Crystal	Space group	Case	Method	Remark	Result	observed
gamma′-trinickel aluminide	-	+1.6% biaxial strain in the (001) plane	LDA	doubtful	volume 10.6 Å³ per atom	-
nickel diarsenide	C2/c	-	r2SCAN	without LO-TO splitting	top optical phonon 318 cm⁻¹	-
ScCoIr2B2	Cccm	-	LDA	-	density of states within about 0.4 eV of the Fermi level 0.482 states/eV per atom	-
Rb	Fddd	-	MACE-MPA-0 (machine-learned potential)	doubtful: it relaxed to a cell whose proportions differ from the given one's by over 8%	volume 97.0 Å³ per atom	Rb (Im-3m): volume = 87.10 Å³/atom (5 K, diffraction)
HfSe2	P21/c	-	PBEsol	-	lowest optical phonon at the zone centre (negative if imaginary) 53.52 cm⁻¹	-
Sc2O3	R-3c	-	OFR2	doubtful: it includes the strain energy of another functional's geometry	energy of formation -3.64 eV per atom	Sc2O3 (Ia-3): formation enthalpy = -1908.7 kJ/mol (298 K)
CdHg2ZnTeS3	Amm2	-	B1WC	-	calculated smallest direct gap 0.868 eV	-
Al5As2P3	R3m	+0.75% biaxial strain in the (0001) plane	HSE06	-	calculated band gap 2.01 eV	-
W2GaC	P63/mmc	at 4.5 GPa	HSE06	-	calculated band gap 0.00 eV	-
NbTi3C4	Cmmm	-	LAK	-	volume 10.7 Å³ per atom	-
Te5Se3O16	Pm	-	r2SCAN+D3(BJ)	-	energy of formation -0.94 eV per atom	-
ordered Mg0.75Zn0.25O	Pm-3m	-	r2SCAN	-	volume 9.4 Å³ per atom	-
Zn2GeTe4	I-42m	+0.75% uniaxial strain along [100]	r2SCAN	-	volume 31.1 Å³ per atom	-
Sr2IrRuFe2Pb4	C222	-	PBEsol	-	density of states within about 0.2 eV of the Fermi level 0.921 states/eV per atom; spin polarisation near the Fermi level -45.22 %; largest spin moment on one atom 2.527 μB	-
Zr2Al	I4/mcm	+4.5% uniaxial strain along [100], other dimensions held	MACE-MPA-0 (machine-learned potential)	-	energy relative to the unstrained cell 15.10 meV/atom; uniaxial stress, positive in tension 5.085 GPa	-
Ba3SrC8	C2	+5.4% shear strain between [100] and [010]	r2SCAN	-	lowest optical phonon at the zone centre (negative if imaginary) 42.33 cm⁻¹	-
HgSb2Se2Cl2	C2/m	+2.4% biaxial strain in the (001) plane, other dimensions held	HSE06	-	calculated smallest direct gap 1.630 eV	-
CsSnP	R3m	-	DD-RSH-CAM	-	calculated band gap 1.06 eV	-
hexagonal lithium peroxide	-	+1.6% biaxial strain in the (0001) plane, other dimensions held	TASK	-	calculated band gap 3.42 eV	unstrained LiO (P63/mmc): optical gap = 3.0 eV (powder, 295 K, UV/Vis diffuse reflectance)
LaLiSTe	R-3m	+1.5% biaxial strain in the (10-10) plane, other dimensions held	r2SCAN+SOC	-	energy relative to the unstrained cell 3.687 meV/atom; mean in-plane stress, positive in tension 1.364 GPa	-
NbVC	I-42d	-	r2SCAN+SOC	-	calculated band gap 0.00 eV	-
KAgRbIrH6	F-43m	-	MS1	-	energy of formation -0.07 eV per atom	-
MgPb4S5	Immm	-	AK13	-	calculated smallest direct gap 1.986 eV	-
YLu2F3Br6	C2/m	-1% uniaxial strain along [001]	r2SCAN+D3(BJ)	-	lattice constant a 5.885 Å; lattice constant b 12.99 Å; lattice constant c 9.010 Å; density 4.879 g/cm³; mean distance to the nearest neighbour 2.434 Å; shortest distance from F to its first shell of neighbours 2.116 Å	-
Sc3ZrAs2	P-4m2	-	MS0	-	volume 20.2 Å³ per atom	-
VF2Cl2	P2/c	at 3 GPa	r2SCAN+D3(BJ)	-	net moment 0.20 μB per atom	-
TaNb5N6	P-62m	-	PBEsol	-	longitudinal speed of sound in a polycrystal 8.095 km/s; transverse speed of sound in a polycrystal 4.729 km/s; elastic Debye temperature 714.4 K	-
RuGa2	Fddd	+2.25% biaxial strain in the (001) plane	SCAN+rVV10	-	energy relative to the unstrained cell 13.94 meV/atom; mean in-plane stress, positive in tension 6.365 GPa	-
cubic calcium hexafluorozirconate	-	+2.4% biaxial strain in the (001) plane, other dimensions held	r2SCAN	-	static permittivity 5.7	-
Hg2Te2Se3S	Cm	+0.75% biaxial strain in the (001) plane	HSE06+D3(BJ)	without LO-TO splitting	top optical phonon 317 cm⁻¹	-
Cs2KCdF6	C2/m	-	HISS	-	calculated band gap 0.00 eV	-
BaPb3Se4	Cmmm	-	PBEsol	-	energy of formation -0.91 eV per atom	-